Calculated properties

formula  symmetry  case  method  mean atomic volume [Å³ per atom]  measured
MgCd₂HgSeTe₃  Cm, monoclinic  -  r2SCAN+D4  33  -
lanthanum lutetium hydride LaLuH₄  P4/mmm, tetragonal  1 + 1 superlattice  LAK  13  -
intermetallic VRuNi₂  P4/mmm, tetragonal  -  MACE-MPA-0 (machine-learned potential)  12  -
VRh7  Fm-3m  -  r2SCAN+rVV10  13  -
intermetallic BaMgZnGa₂  I4̄m2, tetragonal  +1% uniaxial strain along [110]  DFT-HSE06  24  -
B19 TiPd  Pmma, orthorhombic  +2.4% biaxial strain in the (100) plane  PET-MAD-S 1.6 (machine-learned potential)  16  unstrained TiPd (Pm-3m): volume 16.08 Å³/atom (diffraction)
palmierite-type Ba₃V₂O₈  -  -  BLYP  17  volume 15.79 Å³/atom (diffraction)
intermetallic YAl  Pm3̄m, cubic  -  DFT-r2SCAN  23  -
yttrium cobalt germanide YCoGe  P4/nmm, tetragonal  -  DFT-r2SCAN  18  -
zinc tantalum nitride Zn₂TaN₃  Cmc2₁, orthorhombic  -  DFT-PBEsol  12  -
InNbO4  Cmmm  -  SevenNet-l3i5+D3(BJ) (machine-learned potential)  13  InNbO4 (P2/c): volume 11.96 Å³/atom (diffraction)
Mg₃BN₃  P4/mmm, tetragonal  -  DFT-r2SCAN  11  Mg3BN3 (P63/mmc): volume 12.46 Å³/atom (diffraction)
KTlSe3  Cmc21  -  DFT (LDA)  27  -
CdHgZn₂Te₃Se  Cm, monoclinic  -  PBE0  30  -
niobium germanide NbGe  P6₃/mmc, hexagonal  -  SevenNet-0 (machine-learned potential)  18  -
AgBiOSe  P4/nmm  -3% biaxial strain in the (110) plane  DFT-r2SCAN  18  -
intermetallic Zr₃IrCu₂Zn₃  P6̄2m, hexagonal  -  MACE-MPA-0 (machine-learned potential)  17  -
Ti3C2  P-3m1  -  rev-vdW-DF2  12  -
Ge₂C₃  R3m, rhombohedral  -  DFT-HSE06  11  -
LaIn3  I4/mmm  -  DFT-PBEsol  27  -
Cs2HgFBr3  Immm  -  PET-MAD-S 1.6 (machine-learned potential)  35  -
intermetallic VIr₃  Pm3̄m, cubic  +1.5% uniaxial strain along [001]  SevenNet-l3i5 (machine-learned potential)  14  unstrained VIr3 (Pm-3m): volume 13.85 Å³/atom (diffraction)
GaAlAsSb  Pmm2  -  DFT (LDA)  25  -
Sr₂LuAsO₆  Fm3̄m, cubic  -  BLYP  13  -